1. Sb4Te4I3Cl (Cm, No. 8): rVV10 atomic volume 36.5 Å³ per atom
2. AuH4WNS4 (I-4, No. 82): DFT (LDA) atomic volume 15.1 Å³ per atom
3. AlCdInO4 (R3m, No. 160): vdW-DF3-opt1 atomic volume 12.3 Å³ per atom
4. TaWNb2P4 (Fmm2): DFT-PBEsol atomic volume 15.2 Å³ per atom
5. Sn3SiS8 (P-4): PET-OMAD-S (machine-learned potential) atomic volume 26.0 Å³ per atom
6. MgCO3 (P321), -2% uniaxial strain along [0001]: DFT-r2SCAN atomic volume 9.2 Å³ per atom [expt.: unstrained MgCO3 (R-3c): volume 9.32 Å³/atom (diffraction)]
7. I3F (Cmc21, No. 36): r2SCAN+D4 atomic volume 36.5 Å³ per atom
8. Cu2HfP2 (P-3m1, No. 164), at 2 GPa: DFT-PBEsol atomic volume 14.6 Å³ per atom
9. InGa5B2N8 (R3m, No. 160): MACE-MPA-0 (machine-learned potential) atomic volume 10.6 Å³ per atom
10. CsRbPbZn2S4 (Cm, No. 8): DFT-r2SCAN atomic volume 27.2 Å³ per atom
11. MgCu2GeTe4 (I-42m, No. 121), at 2 GPa: DFT-r2SCAN atomic volume 27.4 Å³ per atom
12. Na2ScMnSe4 (P2/m, No. 10): DFT-r2SCAN atomic volume 22.2 Å³ per atom